Simulation summary

Ga5AlSb6 (#8), +3.6% shear strain between [010] and [100] / GGA-PBEsol / nearest-neighbor distance averaged over all atoms: 2.643 Å / smallest first-neighbour distance of aluminum: 2.654 Å / longest Al–X distance (X = first-shell neighbor): 2.669 Å
YTi2TaO8 (#119) / GGA-PBE / direction-averaged hole mass mh (harmonic mean): 3.958 m_e
Na2OsO4 (P-62m), -2.4% biaxial strain in the (0001) plane / GGA-PBE / strain energy: 6.133 meV/atom / average in-plane stress (tensile positive): -3.091 GPa
CuScSe2 (#141) / WC (remark: doubtful: it includes the strain energy of another functional's geometry) / ΔEf: -1.01 eV/atom
Y2CoGa8 (#123), +1% uniaxial strain along [001] / MACE-MPA-0 (machine-learned potential) / strain energy: 0.598 meV/atom / uniaxial stress σ (positive in tension): 1.039 GPa
CrMoNi6 (P-6m2), at 2.5 GPa / PET-OMat-S (machine-learned potential) / volume: 11.4 Å^3/atom
beta-LiAl, +2% biaxial strain in the (111) plane, other dimensions held / r²SCAN / frequency of the lowest Γ-point optical mode (negative values denote imaginary frequencies): 250.7 cm⁻¹
RbNaH2O2 (Pm), +3% biaxial strain in the (001) plane, other dimensions held / GGA-PBE (remark: without LO-TO splitting) / top zone-centre optical mode: 3733 cm⁻¹
Ag2Cd (Immm) / GGA-PBE / longest Cd–X distance (X = first-shell neighbor): 3.048 Å
GaAlAsSb (P3m1), +2.4% uniaxial strain along [1-100] / LDA / volume: 25.6 Å^3/atom
PtNi3Ge4 (Pm), +1.5% biaxial strain in the (001) plane / GGA-PBE / theoretical VBM–CBM gap: 0.00 eV
CoNiCu (#5), -3% biaxial strain in the (010) plane / AM05 / volume: 10.2 Å^3/atom
WSeS (#164), +2.4% uniaxial strain along [1-100], other dimensions held / HSE06@PBE / theoretical VBM–CBM gap: 1.14 eV; vs experiment: WSeS (P3m1): optical gap 1.89 eV (film, 1 layer, 4 K, reflectance contrast and photoluminescence)
LaCo5 (Cccm), -2.4% uniaxial strain along [010] / LDA / cell parameter a: 4.974 Å / b lattice parameter: 8.232 Å / unit-cell edge length c: 7.684 Å / density ρ: 9.153 g cm⁻³ / nearest-neighbor distance averaged over all atoms: 2.412 Å / smallest first-neighbour distance of lanthanum: 2.635 Å; vs experiment: unstrained LaCo5 (CaCu5 type, P6/mmm): density 7.983 g/cm³ (X-ray density)
Pb3SnTi2O9 (Cmmm) / GGA-PBEsol / volume: 12.6 Å^3/atom
Au2O3Br (#166) / WC / ΔEf: 0.08 eV/atom